DFT results

With r²SCAN+D4, we obtain for MgS (Pmmn) a computed widest gap near the Fermi level of 4.068 eV and a computed gap between filled and empty levels of 4.068 eV.
Calculations on a tin dopant on a gallium site (next to 1 In and 3 Se) in ordered In0.5Ga0.5Se (P-6m2) (1 out of 12) with r²SCAN+D3(BJ) (remark: doubtful) yield a computed widest gap near the Fermi level of 0.414 eV.
With r²SCAN+D3(BJ)-ATM, we obtain for a neutral S vacancy (next to 3 Cd and 1 Zn) in Cd3Zn2S2Te3 (Cm) (30-atom cell) a computed widest gap near the Fermi level of 0.748 eV and a computed gap between filled and empty levels of 0.748 eV.
With HSE06 hybrid DFT, we obtain for a lithium dopant on a sodium site (6-fold site) in Na2ZnGe2S6 (Cc) (1 out of 8) a computed widest gap near the Fermi level of 3.529 eV and a computed gap between filled and empty levels of 3.529 eV. In the lab, undoped Na2ZnGe2S6 (Cc) shows a band gap of 3.25 eV.
Calculations on a neutral sulfur vacancy (site 2 of 3) in ordered HfS1.5Se0.5 (P2_1/m) (calculated in a cell of 24 atoms) with DD-r²SCANH (remark: doubtful: a hybrid seldom loses a moment, so this one has probably kept a false state from its start) yield a computed widest gap near the Fermi level of 1.232 eV, a net spin moment of the cell of 0.000 μB and a largest spin moment on one atom of 0.001 μB.
Calculations on RbNaMg2P2 (P4mm) with DFT (PBEsol) yield a computed widest gap near the Fermi level of 1.228 eV and a computed gap between filled and empty levels of 1.228 eV.
Calculations on an aluminum dopant on a gallium site (site 4 of 8) in ordered GaAs0.5Sb0.5 (Cm) (1 out of 24) with r²SCANh yield a computed widest gap near the Fermi level of 0.282 eV and a computed gap between filled and empty levels of 0.282 eV. Measurements on undoped GaAs0.5Sb0.5 (alloy, F-43m) find a band gap of 0.81 eV.
Calculations on neutral hydrogen at an interstitial site in NaHgBiF6 (P3) (calculated in a cell of 27 atoms) with HSE06 hybrid DFT yield a computed widest gap near the Fermi level of 3.076 eV, a computed gap between filled and empty levels of 1.268 eV, a net spin moment of the cell of 1 μB and a largest spin moment on one atom of 0.328 μB.
With N12, we obtain for SnSSe (F-43m) a computed widest gap near the Fermi level of 0.784 eV and a computed gap between filled and empty levels of 0.784 eV. In experiments on SnSSe (alloy, P-3m1), the band gap is 1.59 eV (nanostructure, diffuse reflectance).
Calculations on Ca substituting for Pt (site 3 of 3) in PtS (P42/m) (12.5% Ca) with HSE06 hybrid DFT yield a computed widest gap near the Fermi level of 1.605 eV and a computed gap between filled and empty levels of 1.605 eV. When undoped PtS (P42/mmc) is measured, the band gap is 0.64 eV (thermal gap).
With HSE06 hybrid DFT, we obtain for a lead dopant on a scandium site in Sc2C3N6 (R-3c) (1 out of 8) a computed widest gap near the Fermi level of 2.705 eV, a computed gap between filled and empty levels of 0.690 eV, a net spin moment of the cell of 1 μB and a largest spin moment on one atom of 0.186 μB.
Calculations on Li6UO6 (R-3m) with r2SCAN meta-GGA yield a computed widest gap near the Fermi level of 2.394 eV and a computed gap between filled and empty levels of 2.394 eV.
With HSE06 hybrid DFT, we obtain for AgInSe2 (R-3m) a computed widest gap near the Fermi level of 0.336 eV and a computed gap between filled and empty levels of 0.336 eV. In experiments on AgInSe2 (I-42d), the band gap is 1.2 eV.
With HSE06 hybrid DFT, we obtain for ordered ZnSe0.5Te0.5 (I-42d) a computed widest gap near the Fermi level of 2.133 eV and a computed gap between filled and empty levels of 2.133 eV. Experimentally, ZnSe0.5Te0.5 (alloy, F-43m) has a band gap of 2.12 eV.
Calculations on a neutral arsenic vacancy (site 4 of 5) in GaAl5PAs5 (Pmm2) (calculated in a cell of 24 atoms) with HSE06 hybrid DFT yield a computed widest gap near the Fermi level of 0.909 eV and a computed gap between filled and empty levels of 0.000 eV.
Calculations on a neutral iodine vacancy (site 2 of 2) in Sr4GeSeI2 (P2/m) (calculated in a cell of 32 atoms) with r2SCAN meta-GGA yield a computed widest gap near the Fermi level of 0.237 eV and a computed gap between filled and empty levels of 0.237 eV.